r2SCAN run on NaAuS4O14 (P21/c) finished: computed lowest direct bandgap = 2.40 eV
HSE06 run on pyrite-type ZnF₂ finished: computed lowest direct bandgap = 6.13 eV; vs observed: ZnF2 (P42/mnm): band gap 7.0 eV
PBE run on Hf₄Os₃Ir₂Sb₄ (P-43m, no. 215) finished: computed lowest direct bandgap = 0.06 eV
PBE run on MgCl₂ (Pnma, no. 62) finished: computed lowest direct bandgap = 5.04 eV; vs observed: MgCl2 (R-3m): band gap 9.2 eV
HSE06 run on double perovskite Sr₂AlTaO₆ finished: computed lowest direct bandgap = 5.22 eV
HSE06 run on Ag2InGaS4 (I-4) finished: computed lowest direct bandgap = 1.85 eV, density ρ = 4.71 g cm⁻³, ΔE vs. competing phases = 1 meV atom⁻¹
HSE06 run on K₂BaWO₅ (Imm2, no. 44) finished: computed lowest direct bandgap = 4.49 eV
HSEsol run on LuAgMg3S5 (Cm) finished: computed lowest direct bandgap = 3.65 eV, density ρ = 4.64 g cm⁻³, ΔE vs. competing phases = 31 meV atom⁻¹
HSE06 run on LiBeP (F-43m, no. 216) finished: computed lowest direct bandgap = 3.56 eV, density ρ = 2.04 g cm⁻³, ΔE vs. competing phases = 86 meV atom⁻¹; vs observed: LiBeP (anti-PbFCl type, P4/nmm): density 1.98 g/cm³
r2SCAN run on NaCl-type SrO finished: computed lowest direct bandgap = 3.88 eV; vs observed: smallest direct gap 5.79 eV (NaCl type, single crystal, 2 K, direct gap at X point)
r2SCANh run on La₃CuGeS₇ (P6₃, no. 173) finished: computed lowest direct bandgap = 2.88 eV, density ρ = 4.70 g cm⁻³, ΔE vs. competing phases = -60 meV atom⁻¹; vs observed: band gap 2.57 eV
r2SCAN0 run on θ-Al₂O₃ (C2/m, no. 12) finished: computed lowest direct bandgap = 8.37 eV, density ρ = 3.69 g cm⁻³, ΔE vs. competing phases = 26 meV atom⁻¹; vs observed: density 3.56 g/cm³ (θ, monoclinic); Al2O3 (α (sapphire), R-3c): band gap 8.8 eV
r2SCAN+rVV10 run on Rb₂BrF (R-3m, no. 166) finished: computed lowest direct bandgap = 4.69 eV
HSE06 run on ordered Mg₀.₅Zn₀.₅S (P6₃mc, no. 186) finished: computed lowest direct bandgap = 3.30 eV
r2SCAN+U run on Fe₃Cr₃O₈ (R-3m, no. 166) finished: computed lowest direct bandgap = 0.97 eV
HSE06 run on Cs2NaIrF6 (R-3m) finished: computed lowest direct bandgap = 4.78 eV